DFT results

Sr2CoWS6 (Fm-3m), at 8 GPa by GGA-PBE => largest single-site spin moment (m_max) 0.798 Bohr magnetons
Cr2AlVSe6 (R3), on the lattice of Cr2AlNbSe6 by rSCAN => largest single-site spin moment (m_max) 3.143 Bohr magnetons
WVMo2Te8 (P3m1) by r²SCAN => largest single-site spin moment (m_max) 1.202 Bohr magnetons
WVSe2Te2 (P-6m2), ferromagnetic configuration by rev-vdW-DF2 => largest single-site spin moment (m_max) 0.748 Bohr magnetons
Mg4MnO5 (R-3m), -0.8% uniaxial strain along [0001] by PBEsol+U => largest single-site spin moment (m_max) 4.637 Bohr magnetons
V4B6O15 (R3) by PBE+U => largest single-site spin moment (m_max) 1.890 Bohr magnetons
FePS3 (C2/m), under biaxial strain of -2.4% in the (001) plane by r²SCAN (remark: not the ground state) => largest single-site spin moment (m_max) 3.272 Bohr magnetons [experiment: unstrained FePS3 (monoclinic layered, C2/m): ordered moment 4.52 μB (single crystal, for Fe, 2 K, single-crystal neutron diffraction)]
La2Fe3AlSi (P2_1/c) by GGA-PBE => largest single-site spin moment (m_max) 1.960 Bohr magnetons